First-principles data

With optB88-vdW, we obtain for LuAuSn in F-43m a volume per atom of 25 Å3/atom. In experiments on it, the volume is 23.58 Å³/atom (diffraction).
Calculations on gamma-molybdenum monocarbide with vdW-DF-C09 yield a volume per atom of 10 Å3/atom.
With DFT-PBEsol, we obtain for Cu2RhAg in P3m1 a volume per atom of 13 Å3/atom.
Calculations on nickeline (NiAs) in P63/mmc (+2% biaxial strain in the (0001) plane) with PET-OMat-S (machine-learned potential) yield a volume per atom of 15 Å3/atom. When unstrained NiAs (P63/mmc) is measured, the volume is 14.07 Å³/atom (diffraction).
Calculations on fcc copper (-2.25% biaxial strain in the (001) plane) with GFN1-xTB (tight binding) yield a volume per atom of 14 Å3/atom. When unstrained Cu (Fm-3m) is measured, the volume is 11.81 Å³/atom (diffraction).
Calculations on CrB-type LaGa with PET-OMat-S (machine-learned potential) yield a volume per atom of 28 Å3/atom.
Calculations on ordered Ta<sub>0.5</sub>Nb<sub>0.5</sub>B in P-6m2 with DFT-PBEsol yield a volume per atom of 14 Å3/atom.
Calculations on magnesium silicide in Fm-3m with PET-MAD-S 1.6 (machine-learned potential) yield a volume per atom of 21 Å3/atom. As measured, it has a volume of 21.34 Å³/atom (diffraction).